zirconium titanium vanadium silicide (ZrTiV2Si2) (P4mm) | vdW-DF-cx (remark: doubtful: it includes the strain energy of another functional's geometry) | energy of formation -0.73 eV/atom
cubic perovskite CsF3Hg, -3.6% biaxial strain parallel to (111), zero out-of-plane strain | LDA | theoretical band gap 0.53 eV
Cd5S5SeZn (P3m1) | DD-RSH-CAM | theoretical band gap 2.75 eV
strontium platinum tin silicide (SrPtSn2Si) (I4mm) | r²SCAN+rVV10 | energy of formation -0.66 eV/atom
chalcopyrite-type zinc tin antimonide | r²SCAN | theoretical band gap 0.18 eV; vs measured: band gap 0.4 eV (chalcopyrite)
CaLaSi2 (Amm2) | PET-OMat-S (machine-learned potential) | shear modulus (Hill average) 37.32 GPa | Young's modulus (Hill average) 92.65 GPa | Poisson's ratio (Hill average) 0.241 | longitudinal speed of sound in a polycrystal 5.267 km/s | transverse speed of sound in a polycrystal 3.076 km/s | elastic Debye temperature 348.5 K
AlB3N4 (P-4m2), +3% uniaxial strain along [110] | vdW-DF3-opt1 | energy relative to the unstrained cell 9.097 meV/atom | uniaxial stress, positive in tension 14.37 GPa
Na2TiCrTe4 (P2/m) | r²SCAN | spin polarisation near the Fermi level 99.97 % | largest spin moment on one atom 3.445 μB
GaAlB2N4 (Amm2), -1.6% biaxial strain in the (001) plane | r²SCAN | lowest optical phonon at the zone centre (negative if imaginary) 200.8 cm⁻¹ | mean lattice thermal conductivity at 300 K 85.19 W/(m K) | mean lattice thermal conductivity at 300 K with a single isotope of each element 91.41 W/(m K)
BaSrB2Se5 (P1) | MACE-MPA-0 (machine-learned potential) | energy of formation -0.95 eV/atom
BGa3P4 (Amm2) | SG4 | lowest optical phonon at the zone centre (negative if imaginary) 71.60 cm⁻¹
orthorhombic silicon(IV) sulfide | LDA (remark: doubtful: it relaxed to a cell whose proportions differ from the given one's by over 8%) | volume 22.7 Å³/atom; vs measured: volume 24.96 Å³/atom (diffraction)